Computed values

BeCo₂N₂ (Pm, monoclinic) (ISPIN = 1) was studied in r2SCAN meta-GGA, where its mean atomic volume equals 8 A^3/atom.

ZrCu (P4/nmm) was studied in r2SCAN meta-GGA, where its mean atomic volume equals 17 A^3/atom.

Within r2SCAN meta-GGA, CsRbPbSnBi₂ (P2₁2₁2₁, orthorhombic) is found to have a mean atomic volume of 46 A^3/atom.

As measured, CoO2 (Cm) has a volume of 10.12 Å³/atom (diffraction). CoO2 (Pa-3) was studied in r2SCAN meta-GGA, where its mean atomic volume equals 8 A^3/atom.

CsCaWReO8 (P3m1) was studied in r2SCAN meta-GGA, where its mean atomic volume equals 22 A^3/atom.

Within HSE06 hybrid DFT, PrBO₃ (C2/c, monoclinic) is found to have a mean atomic volume of 12 A^3/atom.

ThRu₄B₄ (I4₁/acd, tetragonal) was studied in r2SCAN meta-GGA, where its mean atomic volume equals 12 A^3/atom.

RhSnSbO₆ (Cmmm, orthorhombic) was studied in r2SCAN meta-GGA, where its mean atomic volume equals 11 A^3/atom.